Computed values

Q: What does r2SCAN+D3(BJ) give for a two-dimensional structure of dibismuth tritelluride (R-3m, no. 166) (2 layers)?
A: The EA is 4.34 eV.
Measurements on Bi2Te3 (R-3m) find an electron affinity of 5.2 eV.

Task: estimate the DFT-PBE result for the (010) face of Ge2N2O (Cmc2_1, no. 36) (5.8 Å film).
Answer: EA 4.91 eV

Task: estimate the optB88-vdW result for the (11-20) face of Ga3Al2P5 (R3m, no. 160) (5.8 Å film).
Answer: EA 5.03 eV

Task: estimate the r2SCAN+D3(BJ) result for the (110) face of zinc blende aluminium antimonide (4.4 Å film).
Answer: EA 3.66 eV
When it is measured, the electron affinity is 3.6 eV ((110) face, photoelectric threshold minus the band gap).

Task: estimate the r2SCAN+rVV10 result for the (100) face of CeCo2Si2 (I4/mmm, no. 139) (3.9 Å film).
Answer: EA 3.94 eV

Task: estimate the DFT-PBE result for a (11-20) film of MgSiAs2 (about 10 Å thick (on the ordered crystal's own axes), with Sb for the outermost As).
Answer: EA 4.21 eV

Q: What does DFT-PBEsol give for a neutral selenium vacancy (next to 3 Ga) in a sheet of InGaSe2 (under +2% of biaxial strain in its plane, 36-atom cell) (remark: doubtful)?
A: The EA is 4.92 eV.

Q: What does DFT (LDA) give for a two-dimensional structure of Ge2SSe (P2_1/m, no. 11) (3 layers)?
A: The EA is 3.90 eV.

Task: estimate the PBE+D3(BJ) result for a sheet of Sb2Se2Te (R-3m) (1 layer).
Answer: EA 4.57 eV

Q: What does rSCAN give for the (0001) face of gallium monophosphide (R-3m, no. 166) (6.4 Å film)?
A: The EA is 3.07 eV.
In the lab, GaP (cubic, F-43m) shows an electron affinity of 4 eV.

Q: What does vdW-DF2 give for the (001) face of lanthanum orthoniobate (I4_1/a, no. 88) (11.5 Å film)?
A: The EA is 3.38 eV.

Task: estimate the HSE06@PBE result for a (11-20)-cut slab of CdHgTe2 (about 7 Å thick ({110} on the underlying cubic axes), with S for the outermost Te).
Answer: EA 4.92 eV

Q: What does HSE06@PBE give for the (110) face of stishovite (silicon(IV) oxide) (5.9 Å film)?
A: The EA is 3.34 eV.
In experiments on SiO2 (amorphous), the electron affinity is 0.9 eV (298 K).

Task: estimate the DFT-HSE06 result for the (11-20) face of CdHgSTe (R3m, no. 160) (4.4 Å film).
Answer: EA 3.55 eV

Q: What does DFT-PBEsol give for a two-dimensional structure of SnPtSeS3?
A: The EA is 4.67 eV.

Task: estimate the r2SCAN+D3(BJ)-ATM result for a two-dimensional structure of Bi3SbTe6 (Cm, no. 8) (2 layers) (remark: doubtful).
Answer: EA 4.27 eV